crystal  space group  method  result  expt.
orthorhombic Gd3SbO7  Cmcm  DFT-HSE06  computed least direct gap 4.94 eV  -
chalcopyrite CdSiAs2  -  HSE06+D3  computed least direct gap 1.69 eV; density 5.24 g/cm³; energy above competing phases -45 meV/atom  band gap 1.6 eV, density 5.12 g/cm³ (chalcopyrite, 298 K, X-ray)
monoclinic BeGeAsP  Cc  DFT-HSE06  computed least direct gap 1.71 eV  -
chalcopyrite-type BeSiP2  -  DFT-HSE06  computed least direct gap 1.87 eV  -
monoclinic Ba2Bi2O5  P2_1/c  DFT-HSE06  computed least direct gap 3.00 eV  -
monoclinic ordered Mg0.8Zn0.2O  C2/m  DFT-HSE06  computed least direct gap 5.78 eV; density 4.30 g/cm³; energy above competing phases 24 meV/atom  -
LiSbTeO6  P-31c  DFT-HSE06  computed least direct gap 4.55 eV  -
triclinic (CH6N3)(C3H2O5N5)·H2O  P-1  DFT-HSE06  computed least direct gap 2.91 eV  -
Cd2ZnSe3  Cmc21  DFT-HSE06  computed least direct gap 1.78 eV  Cd2ZnSe3 (alloy, P63mc): band gap 1.99 eV (295 K, photoluminescence)
orthorhombic TlTaS3  Pnma  HSE06+D3  computed least direct gap 0.74 eV; density 7.28 g/cm³; energy above competing phases -10 meV/atom  optical gap 0.78 eV (at an unstated temperature)
cubic BaF2  -  DFT-r2SCAN  computed least direct gap 7.51 eV  smallest direct gap 11.0 eV (fluorite, single crystal, Γ15-Γ1 interband transition, above exciton peak, reflection spectra)
cubic In3VO6  Ia-3  DFT-HSE06  computed least direct gap 2.23 eV; density 6.61 g/cm³; energy above competing phases 34 meV/atom  -
rhombohedral ordered MgSe0.2S0.8  R-3m  DFT-HSE06  computed least direct gap 3.89 eV  -
orthorhombic LiMo2O4  Imma  r2SCAN+U  computed least direct gap 1.53 eV  -
rhombohedral CuNbF6  R-3  DFT-HSE06  computed least direct gap 1.93 eV  -
triclinic CaLaFeSbO6  P1  r2SCAN+U  computed least direct gap 2.21 eV; computed band gap with spin-orbit coupling 2.22 eV  -